First-principles data

Ba2TiTaO6 [P4/mmm] by DFT-PBE => average DOS within approximately ±0.2 eV of the Fermi level 0.237 states/eV per atom, G_VRH 101.1 GPa, aggregate Young's modulus Y (VRH) 251.6 GPa, C11 317.8 GPa, C12 97.34 GPa, C13 92.35 GPa
Cd2AsCl [R-3m], external pressure of 2 GPa by DFT-PBE => average DOS within approximately ±0.2 eV of the Fermi level 0.204 states/eV per atom, average band velocity magnitude at E_F 5.840 10⁵ m/s
SnSSe [Cm], biaxial ε_∥ = -2%, (001) plane by r2SCAN+D3(BJ) => average volume per atom 24.1 Å^3/atom
CrTaS4 [Cmmm], +0.75% uniaxial deformation along [010] by DFT-PBEsol => distance from Cr to its farthest first-shell neighbor 2.393 angstrom, avg. transverse strain ε_T -0.108 %
TaW3 [Pm-3n], biaxial ε_∥ = -1%, (110) plane by EAM (force field) => strain energy per atom 4.980 meV/atom, mean in-plane stress σ_∥ (positive = tensile) -4.811 GPa
NaZn2Ta3O10 [P4/mmm] by DFT-r2SCAN => formation enthalpy -2.29 eV atom⁻¹
Sr2In3As3 [P4mm] by PET-OMat-S (machine-learned potential) => C44 19.41 GPa, ν_H 0.283, isotropic aggregate V_P 2.806 km/s, aggregate shear-wave velocity V_S 1.544 km/s, elastic Debye temperature θ_D 169.8 K
lonsdaleite Ge by SCAN (remark: without LO-TO splitting) => ω_max(Γ) 295 1/cm [experiment: highest zone-centre phonon 299 cm⁻¹ (4-layer polytype, powder, Raman)]
ordered W0.5Mo0.5O3, 2D slab, biaxial strain ε_∥ = -2% by DFT (LDA) (remark: doubtful) => IP 8.85 eV
Pb3Hg2Te5 [C2/m], biaxial ε_∥ = +2.4%, (100) plane by MACE-MPA-0 (machine-learned potential) => strain energy per atom 4.996 meV/atom, mean in-plane stress σ_∥ (positive = tensile) 0.400 GPa
ordered Cd0.75Zn0.25Se [P-43m] by DFT-PBEsol => incompressibility 55 GPa
ordered Zr0.5Ti0.5O2 [Cmmm], +1.6% biaxial strain in (100), no Poisson relaxation by DFT (LDA) => strain energy per atom 10.66 meV/atom, mean in-plane stress σ_∥ (positive = tensile) 9.149 GPa
ordered Zr0.5Ti0.5V2Si6 [P2] by DFT-r2SCAN => computed E_g 0.00 eV
Li3CuF6 [R-3] by SevenNet-0 (machine-learned potential) => energy relative to the Pna21 phase -0.260 meV/atom
MoSTe [R3m], +3.6% biaxial strain in (0001), no Poisson relaxation by PBE+D3(BJ) => average nearest-neighbor distance 2.545 angstrom, min. S–1NN distance 2.451 angstrom, distance from S to its farthest first-shell neighbor 2.451 angstrom
ZrTaPdZn [P4mm] by MACE-MPA-0 (machine-learned potential) => C11 136.9 GPa, C12 161.3 GPa, C13 107.8 GPa, C33 147.6 GPa, C44 56.80 GPa